Simulation summary

We ran r2SCAN on AgAlSeS in #9 and found that its powder d is 6.04 pm/V, its largest d with pump and harmonic polarised alike is 10.9 pm/V and its Miller ratio is 0.059 pm/V. When NiTi3S6 in #148 is calculated with r2SCAN (remark: without LO-TO splitting), the highest zone-center phonon is 386 cm-1. When n-type carriers in La2PtO4 in #64 is calculated with r²SCAN + SOC (remark: The undoped crystal's own electrons and holes change the coefficient by 10 μV/K or more up to 10¹⁸ per cm³ at 600 K and up to 10¹⁹ at 900 K, and the second set's often at heavier doping and lower temperature too. Those values hang on the gap, and on giving electrons and holes the same relaxation time. r2SCAN usually makes a gap too narrow. HSE06 gives these bands a gap of 1.76 eV), the Seebeck coefficient at 900 K (doping 1e+18 per cm³) is -154 μV/K, the Seebeck coefficient at 900 K (doping 1e+19 per cm³) is -307 μV/K, the Seebeck coefficient at 900 K (doping 1e+20 per cm³) is -332 μV/K and the Seebeck coefficient at 900 K (doping 1e+21 per cm³) is -130 μV/K. We ran r2SCAN on KBiP2S6 in P21 and found that its strongest infrared line is 660 cm-1, its strongest infrared line's intensity is 562 km/mol, its total infrared intensity is 3333 km/mol and its highest polar longitudinal frequency is 678 cm-1. We ran HSE06 + SOC on n-type carriers in LaBO3 in #62 and found that its Seebeck coefficient at 600 K (doping 1e+18 per cm³) is -777 μV/K, its Seebeck coefficient at 600 K (doping 1e+19 per cm³) is -578 μV/K, its Seebeck coefficient at 600 K (doping 1e+20 per cm³) is -381 μV/K and its Seebeck coefficient at 600 K (doping 1e+21 per cm³) is -188 μV/K. When AlSe in #186 (at T = 600 K) is calculated with r²SCAN+rVV10, the median speed (heat carriers along the worst direction) is 1.4 km/s and the median lifetime (heat carriers along the worst direction) is 32 ps. We ran r²SCAN and r²SCAN+rVV10 on MoSe2 in P-6m2 and found that its electronic permittivity is 11.2, its ionic permittivity is 0.26, its refractive index is 3.35, its birefringence is 1.666, its reflectance below the gap is 0.291 and its electronic polarisability is 12.5 Å³ per formula unit. Experimentally, MoSe2 (2H, P63/mmc) has an electronic permittivity of 17.1 (in the basal plane, infrared reflectivity) and a refractive index of 3.26 (at 400 nm, Kramers-Kronig reflectivity). Experimentally, MoSe2 (layered, uniaxial, P63/mmc) has a size of the birefringence of 1.44 (at 1550 nm, optically negative, spectroscopic ellipsometry). We ran r²SCAN+rVV10 on PaCl4 in #141 and found that its highest mode slope is 7.1 cm-1/GPa, its highest mode Gruneisen parameter is 0.81, its least Gruneisen parameter of modes from 50 cm-1 is 0.59 and its bulk modulus is 37 GPa. We ran r²SCAN + SOC on AgCuIn2S4 in #82 (remark: The undoped crystal's own electrons and holes change the coefficient by 10 μV/K or more up to 10¹⁹ per cm³ at 600 K and up to 10¹⁹ at 900 K, and the second set's often at heavier doping and lower temperature too. Those values, of which some even have their sign reversed, hang on the gap, and on giving electrons and holes the same relaxation time. r2SCAN usually makes a gap too narrow. HSE06 gives these bands a gap of 1.26 eV) and found that its undoped carriers of each sign (300 K) is 1.4e+15 per cm³, its undoped carriers of each sign (600 K) is 3.4e+17 per cm³ and its undoped carriers of each sign (900 K) is 3e+18 per cm³. When Sr2Ag(BO3)2 in #12 is calculated with r2SCAN, the rms displacement along one axis at 0 K (Ag) is 0.038 Å, the rms displacement along one axis at 0 K (Sr) is 0.042 Å, the rms displacement along one axis at 0 K (B) is 0.055 Å and the rms displacement along one axis at 0 K (O) is 0.062 Å. We ran r2SCAN on chlorapatite (Ca5(PO4)3Cl) in #176 and found that its highest polar longitudinal frequency is 1129 cm-1. When hexagonal Cs2NaFeF6 in R-3m is calculated with r²SCAN+U, the mean on site force constant (Cs) is 39 N/m, the mean on site force constant (Na) is 64 N/m, the mean on site force constant (Fe) is 336 N/m and the mean on site force constant (F) is 90 N/m.